With PET-OMAD-S+D3(BJ) (machine-learned potential), we obtain for monoclinic C2HgN2S2 (C2/m) a mean atomic volume of 18 Å3/atom. Experiment gives it a volume of 20.12 Å³/atom (diffraction).
With r2SCAN meta-GGA, we obtain for trigonal ordered Ge0.375Si0.625C (P3m1) a D_calc of 4.321 g/cm³, a mean nearest-neighbour distance of 1.899 Å, a lattice constant a of 3.134 Å, a c-axis length of 20.53 Å and a ⟨d⟩ from the Ge site to its 4 NNs of 1.951 Å.
Calculations on tetragonal TeZn (I4/m) with r2SCAN meta-GGA (remark: without LO-TO splitting) yield an ω_max(Γ) of 207 cm^-1. In experiments on TeZn (zinc blende, F-43m), the highest zone-centre phonon is 177 cm⁻¹ (single crystal, 300 K, off-resonance Raman).
Calculations on orthorhombic BiLiRb2 (Cmcm) with HSE06 hybrid DFT yield a lattice constant a of 11.26 Å, a lattice constant b of 8.926 Å, a c-axis length of 6.628 Å, a D_calc of 3.857 g/cm³, a mean nearest-neighbour distance of 3.272 Å and an average bond length from Rb to its 15 closest atoms of 4.183 Å.
With r²SCAN+D4, we obtain for tetragonal Al2S2Te (I41md) a mean electronic dielectric constant ε_∞ of 5.167, a direction-averaged n(0) of 2.273 and a linear birefringence (e-ray index minus o-ray index) of -0.051.
Calculations on monoclinic AuBaSbTe3 (P21/m) with PET-OMAD-S (machine-learned potential) yield a heat of formation of -0.6 eV/atom.
With r2SCAN meta-GGA, we obtain for monoclinic O2Te (C2) ((100) biaxial strain, ε = -3%) a lowest optical phonon frequency at Γ (imaginary shown as negative) of 112.3 cm^-1, a mean electronic dielectric constant ε_∞ of 4.516 and a direction-averaged n(0) of 2.125. In the lab, unstrained O2Te (P41212) shows a refractive index of 2.26 (at 633 nm). In the lab, unstrained O2Te (alpha, tetragonal paratellurite, P41212) shows an electronic permittivity of 5.38 (single crystal, along c, 300 K, FT-IR reflectance).
Calculations on triclinic As8Ge4MgZn3 (P1) with rev-vdW-DF2 (remark: doubtful: it includes the strain energy of another functional's geometry) yield a heat of formation of -0.1 eV/atom.
Calculations on rhombohedral Br6NaRb2Tl (R-3) (keeping the NaRb2TlCl6 lattice) with r2SCAN meta-GGA yield a mean nearest-neighbour distance of 2.797 Å and a ⟨d⟩ from the Br site to its 2 NNs of 2.686 Å.
Calculations on tetragonal As2CaSi (I-42d) with DFT-LDA yield a m_h* (harmonic average over directions) of 0.261 mₑ.
Calculations on orthorhombic LaO4W (Cmmm) with HSE06 hybrid DFT yield a heat of formation of -2.5 eV/atom.
Calculations on tetragonal CCdN2 (I-42d) with PET-OMat-S (machine-learned potential) yield a heat of formation of 0.0 eV/atom.
With r²SCAN50, we obtain for ScAlPAs (Cc) a calculated smallest direct gap of 4.399 eV.
With HISS, we obtain for BaSrGa (F-43m) a K_0 of 19 GPa.
Calculations on monoclinic NbP2 (C2/m) (uniaxial strain ε = +3.6% along [010]) with optB88-vdW yield a mean atomic volume of 17 Å3/atom.
Calculations on triclinic MoNbW8 (P-1) with BEEF-vdW yield an electronic density of states near the Fermi level (within about 0.4 eV) of 0.463 states/eV per atom and a mixing enthalpy with respect to I4/m W4Mo and I4/m W4Nb of -1.362 meV per atom.
With HISS, we obtain for orthorhombic Ag2PbSTe2 (Cmc21) (keeping the Ag2GeSTe2 lattice) a calculated bandgap of 0.0 eV.
With PET-MAD-S 1.6 (machine-learned potential), we obtain for zinc-blende BN (uniaxial strain ε = +2.4% along [001]) a mean atomic volume of 6 Å3/atom. As measured, unstrained BN (F-43m) has a volume of 5.91 Å³/atom (diffraction).
With GGA-PBEsol, we obtain for trigonal Al4AsIn2P5 (P3m1) (remark: without LO-TO splitting) an ω_max(Γ) of 459 cm^-1.
With PET-OMat-S (machine-learned potential), we obtain for hexagonal AlGaIn2O6 (P-6m2) a G_H of 80.10 GPa, an E_Hill of 208.3 GPa, an elastic stiffness coefficient c11 of 268.1 GPa, an elastic stiffness coefficient c12 of 134.0 GPa, an elastic stiffness coefficient c13 of 121.1 GPa and an elastic stiffness coefficient c33 of 274.4 GPa.
Calculations on tetragonal Al4N3P (I-42m) with GGA-PBEsol yield a calculated smallest direct gap of 1.143 eV.
Calculations on Sc8Zr2ZnHg (I4/mmm) with WC yield an electronic density of states near the Fermi level (within about 0.4 eV) of 1.418 states/eV per atom.
With GGA-PBEsol, we obtain for Ga3AlP4 (R3m) a calculated bandgap of 1.4 eV.
Calculations on Pd2InSn (P4/mmm) with HSE06 hybrid DFT (remark: doubtful) yield an average v_F of 9.964 10⁵ m/s.